Hf2ZrVO8 in P-42m | PET-OMat-S (machine-learned potential) | mean atomic volume: 10.9 A^3/atom
MnGe in P6/mmm | BEEF-vdW | mean atomic volume: 15.3 A^3/atom
ordered SnTe0.2Se0.8 in C2/m, P = 3 GPa | GGA-PBEsol | mean atomic volume: 25.8 A^3/atom
Pd3Au2Al in Cmmm, biaxial ε∥ = -3%, (001) plane | r²SCAN | mean atomic volume: 15.4 A^3/atom
zinc-blende AlAs in F-43m, -2% biaxial strain in the (001) plane | GFN1-xTB (tight binding) | mean atomic volume: 21.3 A^3/atom; vs expt.: unstrained AlAs (F-43m): volume = 22.67 Å³/atom (diffraction)
Hf4C3 in R-3m | r²SCAN | mean atomic volume: 14.2 A^3/atom
ZrTaGaC in P-3m1 | MS1 | mean atomic volume: 15.4 A^3/atom
W3CAs in Cmcm | r2SCAN+SOC | mean atomic volume: 13.7 A^3/atom
Al3B3P4As2 in P3m1 | HISS | mean atomic volume: 16.4 A^3/atom
ordered Zr0.5Ti0.5Pd in P4/mmm, biaxial ε∥ = -0.5%, (001) plane | LAK | mean atomic volume: 17.8 A^3/atom
CdScPS in R3m | HSE | mean atomic volume: 25.7 A^3/atom
Au2Se in Pn-3m | TM | mean atomic volume: 27.8 A^3/atom
NbSn2S2Se4 in P3m1 | BEEF-vdW | mean atomic volume: 25.4 A^3/atom
SnGeSi4 in Cm | r²SCAN | mean atomic volume: 22.6 A^3/atom
Hf3Al in Pm-3n | r2SCAN+D3(BJ)-ATM | mean atomic volume: 20.3 A^3/atom
ScAgZn2 in Fm-3m | SevenNet-l3i5 (machine-learned potential) | mean atomic volume: 17.0 A^3/atom
Sn3SeTe2 in P-3m1 | optPBE-vdW | mean atomic volume: 31.8 A^3/atom
Cu3Mg in Pm-3m | DFT-LDA | mean atomic volume: 12.1 A^3/atom
Ag2NiAl4 in R-3m | vdW-DF3-opt2 | mean atomic volume: 16.0 A^3/atom
NiAuSn in F-43m | AM05 | mean atomic volume: 18.8 A^3/atom
La4AuAg2Ga in R-3m | r²SCAN | mean atomic volume: 27.2 A^3/atom
SrNbF6 in Fm-3m | PET-MAD-S 1.6 (machine-learned potential) | mean atomic volume: 21.3 A^3/atom
cubic aluminum nitride in F-43m | HSE | mean atomic volume: 10.4 A^3/atom; vs expt.: AlN (P63mc): volume = 10.43 Å³/atom (diffraction)
perovskite potassium tantalate | HSE | mean atomic volume: 12.7 A^3/atom; vs expt.: volume = 12.69 Å³/atom (298 K, diffraction)
CuAl2-type dichromium boride | r²SCAN | mean atomic volume: 9.2 A^3/atom; vs expt.: volume = 9.67 Å³/atom (diffraction)
antifluorite beryllium carbide | HSE | mean atomic volume: 6.7 A^3/atom; vs expt.: volume = 6.77 Å³/atom (diffraction)
W2Mo2SeTe7 in Cm, biaxial ε∥ = +2%, (100) plane | r2SCAN+rVV10 | mean atomic volume: 25.9 A^3/atom
SrCaS2O8 in R-3, -0.8% strain applied along the [0001] axis | PET-OMat-S+D3(BJ) (machine-learned potential) | mean atomic volume: 12.9 A^3/atom
Rh4Ga3Ge in R3 | r²SCAN | mean atomic volume: 14.2 A^3/atom
V3InN in Cmcm | r²SCAN | mean atomic volume: 13.5 A^3/atom
Hf2NiSi2 in C2/m | r²SCAN | mean atomic volume: 15.5 A^3/atom
AgCuSe6 in C2/m | r2SCAN+rVV10 | mean atomic volume: 24.4 A^3/atom